monoclinic Ti2WAl2 (C2/m), biaxially strained by +2.4% in the (001) plane, cell otherwise fixed by PBEsol → density of states within about 0.2 eV of the Fermi level 0.760 states/eV per atom, energy relative to the unstrained cell 19.05 meV/atom, mean in-plane stress, positive in tension 7.548 GPa
trigonal Hf2NbSe3Te3 (P3m1), biaxially strained by +2% in the (0001) plane, cell otherwise fixed by r²SCAN+rVV10 → mean distance to the nearest neighbour 2.755 Å, shortest distance from Se to its first shell of neighbours 2.653 Å, longest distance from Se to its first shell of neighbours 2.687 Å
hexagonal CsCuSe (P63/mmc) by PET-OMAD-S (machine-learned potential) → energy of formation -0.65 eV/atom
Al6N2P3As (P3m1), at 2 GPa by GAM → volume 17.1 Å³/atom
cubic TaNi (Pm-3m) by SG4 → density of states within about 0.2 eV of the Fermi level 1.329 states/eV per atom
tetragonal Sr4PbS5 (I4/mmm) by r2SCAN → volume 27.5 Å³/atom
rhombohedral NaBrF2 (R-3m), 10 GPa by PBEsol+D3 → mean electron mass 0.74 m_e
Re3FePdNi3 (P4mm) by HSE06 (remark: doubtful) → volume 12.8 Å³/atom
orthorhombic Nb2Ru5Al (Pmmm) by LDA (remark: doubtful: it includes the strain energy of another functional's geometry) → energy of formation -0.23 eV/atom
monoclinic CdN3 (P21/c), 8 GPa by HSE06+D3 → theoretical smallest direct gap 1.151 eV
Rb2AuNiF6 (Fm-3m) by PBEsol → volume 15.1 Å³/atom
delafossite CuAlO2 (R-3m) by PBEsol (remark: doubtful) → hole mass (harmonic mean over directions) 2.160 m_e; vs experiment: hole mass = 0.6 m_e (delafossite 3R, single crystal, in the basal plane, 300 K, ARPES)
InTe (Fm-3m), +2% uniaxial strain along [110], other dimensions held by LDA → theoretical band gap 0.00 eV; vs experiment: unstrained InTe (I4/mcm): band gap = 0.22 eV (polycrystal, optical absorption)
MnZn2WO6 (P1), spins up-up-down by r2SCAN → net moment 0.17 μB/atom
rhombohedral KInSe2 (R-3m) by r2SCAN → energy of formation -1.06 eV/atom
Cs2CuSbCl6 (Fm-3m) by r2SCAN → elastic constant C33 42.28 GPa, elastic constant C44 15.65 GPa, Poisson's ratio (Hill average) 0.365, longitudinal speed of sound in a polycrystal 3.498 km/s, transverse speed of sound in a polycrystal 1.611 km/s, elastic Debye temperature 177.9 K
orthorhombic GeClI (Pnma) by optB88-vdW (remark: doubtful) → mean electron mass 0.43 m_e
La2Ag3Ni (Pmm2) by HSE06 → energy of formation -0.25 eV/atom
rhombohedral Mg3ZnSe2Te2 (R3m) by PET-OMat-S (machine-learned potential) → elastic constant C44 13.41 GPa, Poisson's ratio (Hill average) 0.330, longitudinal speed of sound in a polycrystal 3.968 km/s, transverse speed of sound in a polycrystal 1.999 km/s, elastic Debye temperature 216.1 K
Cr2O (Pbcn), on the lattice of Cr2N by r2SCAN → elastic Debye temperature 567.8 K
orthorhombic C4H12Si (Pnma), 6 GPa by DD-r²SCANH → theoretical smallest direct gap 9.797 eV
orthorhombic Pt3Ni3Zn2 (Pmmm) by r2SCAN → longitudinal speed of sound in a polycrystal 4.651 km/s, transverse speed of sound in a polycrystal 2.305 km/s, elastic Debye temperature 327.0 K
tetragonal CsLi2I3 (P-4m2) by r²SCAN+SOC → mean electron mass 0.35 m_e
rhombohedral CrGaB2O6 (R-3), +2.25% strain along the [0001] axis, no transverse cell relaxation by HSE06 → theoretical band gap 5.02 eV
trigonal Nb2W2S7Te (P3m1) by r²SCAN+D3(BJ) → density of states within about 0.4 eV of the Fermi level 0.430 states/eV per atom
orthorhombic TiMnPdCd (Pmmm) by PBEsol (remark: doubtful) → energy of formation -0.13 eV/atom
Mn3Si (P63/mmc), spins up-up-down by r2SCAN (remark: doubtful) → energy relative to the parallel start -83.55 meV per Mn atom
rhombohedral La2GeBr2 (R-3m) by PET-OMAD-S+D3(BJ) (machine-learned potential) → volume 30.5 Å³/atom
orthorhombic Au3Al5 (Pmmm) by PBEsol → lowest optical phonon at the zone centre (negative if imaginary) -36.19 cm⁻¹
trigonal ScTiSnN (P-3m1) by PET-MAD-S 1.6 (machine-learned potential) → shear modulus (Hill average) 83.76 GPa, Young's modulus (Hill average) 203.6 GPa, elastic constant C11 226.5 GPa, elastic constant C12 78.28 GPa, elastic constant C13 56.70 GPa, elastic constant C33 237.1 GPa
triclinic C4H10Br2CuN10 (P-1), 2 GPa by LDA (remark: doubtful) → hole mass (harmonic mean over directions) 4.881 m_e
hexagonal AsSb (P63mc) by vdW-DF3-opt1 (remark: doubtful: it includes the strain energy of another functional's geometry) → energy relative to the C2/m structure 187.5 meV/atom